{"compound": "Mg3SSeTe", "space_group": "Imm2", "system": "(100) surface, 8.5 Å film", "method": "HSE06", "calculated minimum direct energy gap [eV]": 3.049}
{"compound": "BeNaAs", "space_group": "P6₃/mmc", "system": "(112̄0) surface, 9.6 Å film", "method": "HSEsol", "calculated minimum direct energy gap [eV]": 2.148}
{"compound": "zincblende germanium carbide", "system": "neutral Li in an interstitial position (Liᵢ), 32-atom cell", "method": "HSE06", "remark": "doubtful", "M_tot per cell [Bohr magnetons]": 0.250, "largest local magnetic moment (spin contribution) [Bohr magnetons]": 0.007}
{"compound": "AlGa₅N₃P₃", "space_group": "P3m1", "system": "neutral Ga-on-Al antisite (GaAl), 48-atom cell", "method": "PBEsol", "average outward relaxation of the first-neighbor shell around the defect [angstrom]": 0.052, "largest displacement of a host atom [angstrom]": 0.053}
{"compound": "Ga₂TeSe", "space_group": "Cm", "system": "sheet, 2 layers", "method": "HSE06@PBE", "calculated E_g [eV]": 1.81, "experiment": "GaTe0.5Se0.5 (alloy, monoclinic, C2/m): band gap 1.8 eV (nanostructure, photoluminescence)"}
{"compound": "La2CoRuO6", "space_group": "P21/c", "system": "(010) surface, 8.6 Å film", "method": "PW91", "WF [eV]": 4.03}
{"compound": "Sn2Si3CGe4", "space_group": "Imm2", "system": "Bi substituting for Ge (site 1 of 4), 25% Bi", "method": "PBE", "near-Fermi-level density of states (DOS, window half-width ≈ 0.4 eV) [states/eV per atom]": 0.193}
{"compound": "WGeSi", "space_group": "I4mm", "system": "(110) surface, 11.6 Å film", "method": "PBE", "WF [eV]": 4.33}
{"compound": "GaIn₃PAs₃", "space_group": "Pmm2", "system": "neutral P-on-In antisite (PIn) (next to 4 As), 32-atom cell, from the pure elements", "method": "PET-OMat-S (machine-learned potential)", "E_form [eV]": 1.77}
{"compound": "Cd3Hg3Se2STe3", "space_group": "Cm", "system": "neutral Te-on-Se antisite, 36-atom cell, from the pure elements", "method": "PET-OMat-S (machine-learned potential)", "E_form [eV]": 0.09}
{"compound": "Ag₂ReCl₆", "space_group": "R3̄", "system": "neutral Ag vacancy (VAg), 36-atom cell", "method": "rev-vdW-DF2", "average outward relaxation of the first-neighbor shell around the defect [angstrom]": -0.078, "largest displacement of a host atom [angstrom]": 0.212}
{"compound": "BiSb₃Te₆", "space_group": "Pm", "system": "sheet, 1 layer", "method": "HSE06+D3(BJ)", "ionization energy [eV]": 5.26}